Computed values

[r2SCAN meta-GGA] In3YMg2 (space group C2/m), Sn_In (next to 4 In, 4 Mg and 4 Y), sublattice concentration 1/18: lattice parameter a = 4.548 Å, length of lattice vector b = 13.92 Å, cell parameter along the c axis = 4.464 Å, average distance from the impurity site to the 12 nearest atoms = 3.252 Å, atomic volume change ΔΩ/Ω0 = -0.048 %
[GGA-PBEsol] Nb6SnSe8 (space group P-3), S substituting for Se (6-fold site), 1 in 16: lattice parameter a = 9.869 Å, cell parameter along the c axis = 3.441 Å, average distance from the impurity site to the 6 nearest atoms = 2.581 Å, atomic volume change ΔΩ/Ω0 = -1.038 %
[r2SCAN meta-GGA] ZnHg5SeTe5 (space group P1), Br_Te (site 2 of 5), sublattice concentration 1/15: lattice parameter a = 4.551 Å, length of lattice vector b = 9.081 Å, cell parameter along the c axis = 10.25 Å, average distance from the impurity site to the 4 nearest atoms = 3.032 Å, atomic volume change ΔΩ/Ω0 = 0.375 %
[r2SCAN meta-GGA] Ag3AuSc2 (space group P4mm), Ga_Au, sublattice concentration 1/4: lattice parameter a = 3.531 Å, cell parameter along the c axis = 8.880 Å, average distance from the impurity site to the 10 nearest atoms = 2.902 Å, atomic volume change ΔΩ/Ω0 = -0.164 %
[r2SCAN meta-GGA] Zn2CuPdBa4 (space group P-6m2), In_Pd, sublattice concentration 1/4: lattice parameter a = 4.582 Å, cell parameter along the c axis = 17.16 Å, average distance from the impurity site to the 3 nearest atoms = 2.743 Å, atomic volume change ΔΩ/Ω0 = 1.875 %
[GGA-PBEsol] GeS2 (space group Pc), Ru_Ge (site 5 of 6), sublattice concentration 1/12: lattice parameter a = 6.869 Å, length of lattice vector b = 22.76 Å, cell parameter along the c axis = 6.774 Å, atomic volume change ΔΩ/Ω0 = 0.059 %
[HSE06 hybrid DFT] wolframite-type TaInO4, Au_In, sublattice concentration 1/4: lattice parameter a = 4.845 Å, length of lattice vector b = 5.864 Å, cell parameter along the c axis = 5.142 Å, average distance from the impurity site to the 6 nearest atoms = 2.176 Å, atomic volume change ΔΩ/Ω0 = 0.806 %
[r2SCAN meta-GGA] ordered NiGe0.25Si0.75 (space group Cmc2_1): lattice parameter a = 6.700 Å, length of lattice vector b = 11.26 Å, cell parameter along the c axis = 5.196 Å
[GGA-PBEsol] In3Se (space group R-3m): lattice parameter a = 3.911 Å, cell parameter along the c axis = 23.47 Å, density = 6.785 g/cm^3, mean distance to the closest neighbouring atom = 2.939 Å, separation of the closest pair of atoms = 2.888 Å
[r2SCAN meta-GGA] Pt3Ge2Si2 (space group P-1), Sb_Ge, sublattice concentration 1/10: lattice parameter a = 3.827 Å, length of lattice vector b = 5.129 Å, cell parameter along the c axis = 6.439 Å, average distance from the impurity site to the 5 nearest atoms = 2.636 Å, atomic volume change ΔΩ/Ω0 = 1.330 %
[GGA-PBEsol] CuSnBaSe3, thin film exposing the (001) face, thickness ≈ 9 Å, indices referred to the ordered cell: lattice parameter a = 4.133 Å, length of lattice vector b = 8.808 Å, mean distance to the closest neighbouring atom = 2.663 Å, thickness between the outermost atoms = 6.197 Å
[r2SCAN meta-GGA] Al3CuNb2 (space group R-3m): lattice parameter a = 5.128 Å, cell parameter along the c axis = 11.91 Å
[r2SCAN meta-GGA] AlRh2Ta (space group I4/mmm): lattice parameter a = 4.056 Å, cell parameter along the c axis = 7.177 Å
[r2SCAN+rVV10] AsS2 (space group P2_1), Al_S (site 4 of 8), sublattice concentration 1/16: lattice parameter a = 7.462 Å, length of lattice vector b = 10.31 Å, cell parameter along the c axis = 7.626 Å, ⟨dNN⟩ at the dopant site = 2.200 Å, atomic volume change ΔΩ/Ω0 = 2.799 %
[r2SCAN meta-GGA] Sn2AuCu4Ag (space group Amm2), Zn_Ag, sublattice concentration 1/4: lattice parameter a = 4.379 Å, length of lattice vector b = 5.913 Å, cell parameter along the c axis = 9.671 Å, average distance from the impurity site to the 12 nearest atoms = 2.779 Å, atomic volume change ΔΩ/Ω0 = -0.396 %
[HSE06 hybrid DFT] SnB2TiO6 (space group R-3), Zr_Ti, sublattice concentration 1/4 (remark: doubtful: the cells may differ in a second way, such as a distortion that only some of them made, so their differences needn't come from the stated change): lattice parameter a = 4.973 Å, cell parameter along the c axis = 16.80 Å, atomic volume change ΔΩ/Ω0 = 6.024 %
[r2SCAN+D3(BJ)] Mo2WTaSe8 (space group Imm2): lattice parameter a = 3.341 Å, length of lattice vector b = 25.85 Å, cell parameter along the c axis = 5.787 Å
[HSE06 hybrid DFT] SnMg4SiO8 (space group P3m1): lattice parameter a = 6.036 Å, cell parameter along the c axis = 5.010 Å
[HSE06 hybrid DFT] tetragonal TiBaO3, S_O (next to 1 Ti), with 16.7% sulfur: lattice parameter a = 4.021 Å, cell parameter along the c axis = 4.365 Å, ⟨dNN⟩ at the dopant site = 2.352 Å, atomic volume change ΔΩ/Ω0 = 9.775 %
[HSE06 hybrid DFT] BaH2TeO2F4 (space group Pmn21): lattice parameter a = 8.341 Å, length of lattice vector b = 7.136 Å, cell parameter along the c axis = 4.720 Å; vs experiment: a = 7.501, b = 8.652, c = 4.214 Å (300 K, X-ray diffraction, on the paper's own axes)
[GGA-PBEsol] NiIr4 (space group C2/m): lattice parameter a = 8.435 Å, length of lattice vector b = 3.768 Å, cell parameter along the c axis = 5.963 Å
[r2SCAN meta-GGA] AlPtO4 (space group I4_1md), F_O (next to 2 Al and 1 Pt), sublattice concentration 1/16: lattice parameter a = 6.301 Å, cell parameter along the c axis = 5.989 Å, average distance from the impurity site to the 3 nearest atoms = 2.017 Å, atomic volume change ΔΩ/Ω0 = 0.670 %
[r2SCAN meta-GGA] D022 Al3Nb (space group I4/mmm), As_Al (site 1 of 2), sublattice concentration 1/27: lattice parameter a = 3.828 Å, cell parameter along the c axis = 8.616 Å, average distance from the impurity site to the 12 nearest atoms = 2.829 Å, atomic volume change ΔΩ/Ω0 = 0.100 %
[r2SCAN meta-GGA] trigonal BaSi2 (space group P-3m1), Sc substituting for Ba, 11.1% Sc: lattice parameter a = 4.033 Å, cell parameter along the c axis = 5.262 Å, average distance from the impurity site to the 6 nearest atoms = 3.063 Å, atomic volume change ΔΩ/Ω0 = -3.160 %